compound & symmetry & theory & remark & result & expt. \\
\hline
3C-AlN & - & PBEsol & - & isotropic Poisson ratio (VRH) 0.253; polycrystalline longitudinal elastic wave velocity vl 10.56 km/s; transverse sound velocity vt of the polycrystalline aggregate 6.072 km/s; θD^el 917.2 K & AlN (P63mc): Poisson's ratio = 0.25 (ceramic, 298 K), longitudinal speed of sound = 10400 m/s (single crystal, thickness extensional mode), Debye temperature = 966 K (single crystal, from elastic constants, average of measured single-crystal elastic constants); AlN (wurtzite, P63mc): transverse speed of sound = 6333 m/s \\
HfIr₂Ta & Pm, #6 & PBEsol & - & isotropic Poisson ratio (VRH) 0.391; polycrystalline longitudinal elastic wave velocity vl 3.994 km/s; transverse sound velocity vt of the polycrystalline aggregate 1.687 km/s; θD^el 221.8 K & - \\
Ga₂Mn₄TaV & I4/mmm, #139 & PBEsol & doubtful & isotropic Poisson ratio (VRH) 0.287; polycrystalline longitudinal elastic wave velocity vl 5.875 km/s; transverse sound velocity vt of the polycrystalline aggregate 3.212 km/s; θD^el 459.8 K & - \\
SrMgLa2 & Pmm2 & PBEsol & - & isotropic Poisson ratio (VRH) 0.292; polycrystalline longitudinal elastic wave velocity vl 2.824 km/s; transverse sound velocity vt of the polycrystalline aggregate 1.531 km/s; θD^el 155.9 K & - \\
sodalite-type MgO & - & r2SCAN & - & isotropic Poisson ratio (VRH) 0.345; polycrystalline longitudinal elastic wave velocity vl 8.116 km/s; transverse sound velocity vt of the polycrystalline aggregate 3.950 km/s; θD^el 543.3 K & MgO (Fm-3m): transverse speed of sound = 6.04 km/s (isotropic average), Debye temperature = 936 K (298 K, from elastic constants); MgO (periclase, Fm-3m): longitudinal speed of sound = 9.68 km/s; MgO (rock salt, Fm-3m): Poisson's ratio = 0.18 (293 K) \\
BaNbO₆SrTi & F-43m, #216 & PBEsol & - & isotropic Poisson ratio (VRH) 0.259; polycrystalline longitudinal elastic wave velocity vl 7.319 km/s; transverse sound velocity vt of the polycrystalline aggregate 4.173 km/s; θD^el 591.7 K & - \\
CuF₆P & Fm-3m, #225 & optB88-vdW & - & isotropic Poisson ratio (VRH) 0.419; polycrystalline longitudinal elastic wave velocity vl 4.196 km/s; transverse sound velocity vt of the polycrystalline aggregate 1.570 km/s; θD^el 217.4 K & - \\
F₆In₂Ti & C2/m, #12 & PBEsol & doubtful & isotropic Poisson ratio (VRH) 0.306 & - \\
Cu₄LaPt & F-43m, #216 & HSE06 & - & isotropic Poisson ratio (VRH) 0.348; polycrystalline longitudinal elastic wave velocity vl 3.949 km/s; transverse sound velocity vt of the polycrystalline aggregate 1.909 km/s; θD^el 255.3 K & - \\
AgPdTi₆ & Pm-3, #200 & PBEsol & - & isotropic Poisson ratio (VRH) 0.338; polycrystalline longitudinal elastic wave velocity vl 5.667 km/s; transverse sound velocity vt of the polycrystalline aggregate 2.805 km/s; θD^el 372.7 K & - \\
NSc₆Y₂ & Fm-3m, #225 & PBEsol & - & isotropic Poisson ratio (VRH) 0.371 & - \\
RuZr & R-3m, #166 & PET-OMAD-S (machine-learned potential) & - & isotropic Poisson ratio (VRH) 0.316; polycrystalline longitudinal elastic wave velocity vl 5.500 km/s; transverse sound velocity vt of the polycrystalline aggregate 2.854 km/s; θD^el 371.0 K & - \\
half-Heusler PtSbY & - & PET-OMAD-S (machine-learned potential) & - & isotropic Poisson ratio (VRH) 0.285; polycrystalline longitudinal elastic wave velocity vl 4.252 km/s; transverse sound velocity vt of the polycrystalline aggregate 2.332 km/s; θD^el 271.3 K & longitudinal speed of sound = 4.409 km/s (polycrystal, 92.4% dense, ultrasonic pulse echo), transverse speed of sound = 2.512 km/s (polycrystal, 92.4% dense, ultrasonic pulse echo), Debye temperature = 283 K (polycrystal, 92.4% dense, from elastic constants, from ultrasonic pulse-echo speeds of sound) \\
Cu₄NbZn & F-43m, #216 & PBEsol & - & isotropic Poisson ratio (VRH) 0.336; polycrystalline longitudinal elastic wave velocity vl 5.303 km/s; transverse sound velocity vt of the polycrystalline aggregate 2.635 km/s; θD^el 376.1 K & - \\
TaRuIrCu & Pmmm & PBEsol & - & isotropic Poisson ratio (VRH) 0.311; polycrystalline longitudinal elastic wave velocity vl 5.262 km/s; transverse sound velocity vt of the polycrystalline aggregate 2.756 km/s; θD^el 381.1 K & - \\
H₆K₂Pd & Fm-3m, #225 & PBEsol & - & isotropic Poisson ratio (VRH) 0.271; polycrystalline longitudinal elastic wave velocity vl 3.490 km/s; transverse sound velocity vt of the polycrystalline aggregate 1.956 km/s; θD^el 265.2 K & - \\